Simulation summary

formula  symmetry  system  method  computed band gap [eV]  measured
BaMnP2Se8(10-10) slab  P-3, no. 147  10.5 Å film  hybrid DFT (HSE06)  0.56  -
Ga4TeS3  Cm, no. 8  -  HSE06+D3  2.12  -
Sr6ZrO8  Fm-3m, no. 225  -  GW (G0W0 from HSE06)  5.87  -
Re2SSe2Te  P-1, no. 2  atomically thin sheet, 2 layers  GW (G0W0 from r²SCAN)  1.77  -
Ti5Se4  I4/m  -  hybrid DFT (HSE06)  0.00  -
Zn4S3Te  R3m  (11-20) surface, 3.9 Å film  HSE12s+SOC  3.75  -
RuIr  I41/amd  (110) surface, 9.4 Å film  vdW-DF-cx  0.00  -
In2Bi2SSeTe4  Cm, no. 8  -  DFT-LDA  0.19  -
SnZnTe2  Pmmn, no. 59  -  rev-vdW-DF2  0.00  -
Pd3AuSn6  R-3m, no. 166  -  TM  0.00  -
BaMg2P2O8  P-3, no. 147  -  hybrid DFT (HSE06)  6.65  -
TaNb2W13  Amm2  -  PBEsol+DMFT  0.00  -
Mg2Zn8Se2Te5S3  Pm, no. 6  -  hybrid DFT (HSE06)  1.76  -
Sc4AsPSb2  P4/mmm, no. 123  -  DFT (r2SCAN)  0.00  -
Be2Zn3SSe4(100) slab  I-4m2, no. 119  3.8 Å film  hybrid DFT (HSE06)  3.55  -
FeAl  Imma  (001) surface, 4.1 Å film  DFT (PBEsol)  0.00  bulk FeAl (Pm-3m): band gap 0 eV (metallic, no gap)